DFT results

Rb2LiAsF6 (Fm-3m) by DFT (r2SCAN) -> V/N 15 Å³/atom
Si5C3 (P-4m2) by TPSS -> V/N 13 Å³/atom
HfFeSb (P63mc) by TM -> V/N 17 Å³/atom
Cs2AuSb (Cmcm) by PBEsol+D3(BJ) (remark: doubtful: it relaxed to a cell whose proportions differ from the given one's by over 8%) -> V/N 36 Å³/atom
wurtzite ZnS (P63mc) by DFT-LDA -> V/N 18 Å³/atom [measured: volume = 19.81 Å³/atom (diffraction)]
C5H8N4O4 (Cc), P = 4 GPa by r²SCAN+D3(BJ) -> V/N 8 Å³/atom [measured: C5H8N4O4 (Cc) at ambient pressure: volume = 9.37 Å³/atom (100 K, diffraction)]
BaSr2Bi2O6 (I4/mmm) by MACE-MPA-0+D3(BJ) (machine-learned potential) -> V/N 18 Å³/atom
FePd2PtNi4 (Pmmm) by HISS -> V/N 14 Å³/atom
MgCr5Se8 (F-43m) by PET-OMat-S (machine-learned potential) -> V/N 22 Å³/atom
MgZrCu (P4/nmm) by DFT (PBEsol) -> V/N 18 Å³/atom
MAX-phase niobium gallium carbide, +0.5% axial strain in the [0001] direction by HISS+SOC -> V/N 14 Å³/atom
Ir2NiCuAl6 (Amm2), P = 10 GPa by PET-OMat-S (machine-learned potential) -> V/N 13 Å³/atom